compound  symmetry  system  theory  remark  result  measured
Ba3Rh7B2  C2/m, No. 12  neutral rhodium vacancy (6-fold site), 36-atom simulation cell, with respect to the elemental phases  rev-vdW-DF2  doubtful: it includes the strain energy of another functional's geometry  ΔE_f 1.22 eV  -
high-pressure delta-vanadium pentoxide  -  substitutional carbon impurity at the oxygen site (site 1 of 3), 5% C substitution  HSE06  -  calculated widest gap in the density of states around E_F 1.475 eV; calculated E_LUMO − E_HOMO 1.475 eV; total spin magnetic moment of the cell 2 μ_B; largest atomic spin magnetic moment 0.805 μ_B  undoped V2O5 (Pmmn): band gap 2.17 eV
SnGe7SeTe7  P1  neutral Te vacancy (site 2 of 7), 32-atom cell, from the pure elements  MACE-MPA-0 (machine-learned potential)  doubtful: a label or description may not fit the structure that was computed  ΔE_f 1.39 eV  -
ZrNbMn4  P-3m1  -  PBEsol  -  net magnetic moment μ 0.13 μ_B/atom  -
copper(II) tantalate (CuTa2O6)  Imm2, No. 44  (100) face, d_slab = 8.5 Å  r²SCAN+D3(BJ)-ATM  -  largest atomic spin magnetic moment 0.635 μ_B  -
V4Cr2Mn3  P-3m1, No. 164  -  WC  doubtful: it includes the strain energy of another functional's geometry  formation energy -0.18 eV per atom  -
La8GeSe4S3  R-3m, No. 166  -  r2SCAN  -  a-axis length 8.527 Å; lattice parameter c 21.15 Å  -
Ti4Zn  I4/mmm, No. 139  -  r2SCAN  -  density of states N(E) averaged over approximately E_F ± 0.4 eV 1.146 states/eV per atom  -
Ga2AlB2P5  Cm, No. 8  (010) face, d_slab = 5.3 Å  HSE06  -  E_vac − E_VBM 5.84 eV  -
RhCo3Ni2Al6  C2/m, No. 12  (001) face, d_slab = 18.3 Å  HSE06  -  density of states N(E) averaged over approximately E_F ± 0.2 eV 0.208 states/eV per atom; spin polarisation near the Fermi level 19.94 %; largest atomic spin magnetic moment 1.609 μ_B  -
Fe5Ni3B4  Amm2, No. 38  neutral iron vacancy (site 4 of 4), supercell of 36 atoms  HSE06  -  density of states N(E) averaged over approximately E_F ± 0.4 eV 0.272 states/eV per atom; spin polarisation near the Fermi level -18.85 %; total spin magnetic moment of the cell 39.52 μ_B; largest atomic spin magnetic moment 3.110 μ_B  -
Mg2Cd2Se3Te  R3m, No. 160  neutral copper interstitial, supercell of 32 atoms  HSE06  -  calculated widest gap in the density of states around E_F 1.257 eV; calculated E_LUMO − E_HOMO 0.000 eV  -
Ti2NiAl  P4/mmm, No. 123  neutral nickel vacancy, 32-atom simulation cell, with respect to the elemental phases  mBEEF  doubtful: it includes the strain energy of another functional's geometry  ΔE_f 1.77 eV  -
Ba2ScTaO6  Amm2, No. 38  -  r²SCAN+rVV10  -  calculated widest gap in the density of states around E_F 1.710 eV; calculated E_LUMO − E_HOMO 1.710 eV  Ba2ScTaO6 (Fm-3m): band gap 4.66 eV (powder, diffuse reflectance)
In6P5As  Pmm2, No. 25  neutral phosphorus vacancy (site 1 of 3), 24-atom simulation cell, with respect to the elemental phases  PBEsol  doubtful  ΔE_f 2.49 eV  -
InAsS3  Immm, No. 71  -  PBEsol  doubtful: it relaxed to a cell whose proportions differ from the given one's by over 8%  m_e* 0.42 m0  -